First-principles data

Na3TlCl4 (Pm-3m) by r2SCAN meta-GGA => electronic dielectric permittivity ε_el (r2SCAN meta-GGA) 3.11
rubidium manganese iron sulfide (RbMnFeS3) (C2/m) by r2SCAN meta-GGA => ΔH_f -1.04 eV/atom
RbNa(N3)2 (I4/mcm) by r2SCAN meta-GGA => volume 18.1 Å³ per atom
Li6OF4 (C2/m) by r2SCAN meta-GGA => calculated energy band gap 6.71 eV
lithium ozonide (LiO3) (I41md) by r2SCAN meta-GGA => ΔH_f -0.62 eV/atom
potassium iron oxide (KFe3O5) (C2/m) by r²SCAN+U => site magnetic moment (max.) 3.93 μB, net magnetization 0.00 T, E(lowest non-FM order) − E(FM) -226 meV per magnetic atom
zinc beryllium manganese sulfide (Zn2Be5Mn3S10) (P3m1) by r²SCAN+rVV10 => density ρ 3.20 g/cm^3, E_hull (compound itself excluded from the hull) 63 meV/atom, E_coh 4.28 eV/atom
garnet-type Na3Sc2V3O12 by r2SCAN meta-GGA => volume 12.4 Å³ per atom
SrMnAsF (P4/nmm) by r2SCAN meta-GGA => volume 19.4 Å³ per atom
potassium europium palladium oxide (KEuPdO3) (C2/m) by r2SCAN meta-GGA (remark: the magnetic order is undecided) => net magnetization 1.00 μ_B/atom
double perovskite NaLa2OsO6 by a test of r²SCAN's magnetic order (no splitting calculated) => mean altermagnetic spin-splitting energy calculated with the HSE06 hybrid functional 0.000 eV
manganese(II) oxide (MnO) (I4cm) by r²SCAN+U => net magnetization 0.00 μ_B/atom
cesium copper trichloride (CsCuCl3) (P-1) by r²SCAN+rVV10 => E_hull (compound itself excluded from the hull) 98 meV/atom
vanadium manganese phosphide (VMnP) (Pnma), double counting: fixed, kelvin: 600 by PBEsol+DMFT at 600 K with a fixed double counting => share of the density of states projected onto magnetic ions at the poorer gap edge in dynamical mean-field theory (0 if there is no gap or a wide band sets it) 0.0 %, DMFT lasting moment m averaged over the Mn sites 1.2 μB
CsSb2F7 (C2/c) by r2SCAN meta-GGA => ΔH_f -2.66 eV/atom
Ti9N (C2/m) by r2SCAN meta-GGA => volume 16.0 Å³ per atom
CrO (P42/m) by r²SCAN+U => density ρ 5.14 g/cm^3, E_hull (compound itself excluded from the hull) 149 meV/atom
cerium platinum silicide (Ce2Pt3Si5) (Ibam) by r2SCAN meta-GGA => density ρ 9.45 g/cm^3, E_hull (compound itself excluded from the hull) -28 meV/atom, E_coh 5.88 eV/atom, DOS at E_F 0.38 per eV per atom
sodium ruthenium niobium oxide (Na2RuNbO6) (P21/c) by r²SCAN+rVV10 => calculated minimum direct energy gap 0.82 eV
thortveitite-type Mn2P2O7 (C2/m) by r²SCAN+U => K_0 126 GPa
scheelite-type potassium perrhenate by r2SCAN meta-GGA => density ρ 4.73 g/cm^3, E_hull (compound itself excluded from the hull) -211 meV/atom, E_coh 5.35 eV/atom; vs lab value: density 4.68 g/cm³ (tetragonal)
niobium vanadium iodide (NbVI6) (P-31m) by r²SCAN+rVV10 => density ρ 5.25 g/cm^3, E_hull (compound itself excluded from the hull) 2 meV/atom, E_coh 3.23 eV/atom
rubidium silver telluride (RbAgTe) (P4/nmm) by DFT (PBE) => net magnetization 0.00 μ_B/atom
indium monosulfide (InS) (R-3m) by r2SCAN meta-GGA => ΔH_f -0.60 eV/atom; vs lab value: InS (Pnnm): formation enthalpy -138.1 kJ/mol (298.15 K)
RbAl2F7 (P4/mmm) by HSE06 hybrid DFT => ΔH_f -3.59 eV/atom
beryllium gallium rhenium oxide (BeGaReO6) (P21) by r2SCAN meta-GGA => density ρ 4.83 g/cm^3, E_hull (compound itself excluded from the hull) 44 meV/atom, E_coh 5.51 eV/atom
titanium diantimonide (TiSb2) (I4/mcm) by r2SCAN meta-GGA => volume 21.7 Å³ per atom; vs lab value: volume 21.42 Å³/atom (293 K, diffraction)
zirconium indium germanide (Zr4InGe7) (I-4m2) by r2SCAN meta-GGA => volume 18.7 Å³ per atom
manganese palladium iodide (MnPdI) (R3m) by r²SCAN+rVV10 => net magnetization 0.00 μ_B/atom
B20 TcSi by r2SCAN meta-GGA => volume 13.3 Å³ per atom
tantalum tungsten boride (TaWB2) (Amm2) by DFT (PBE) => density ρ 14.72 g/cm^3, E_hull (compound itself excluded from the hull) -10 meV/atom, E_coh 7.86 eV/atom, DOS at E_F 0.36 per eV per atom
magnesium cyanamide (MgCN2) (Pnma) by r2SCAN meta-GGA => volume 10.6 Å³ per atom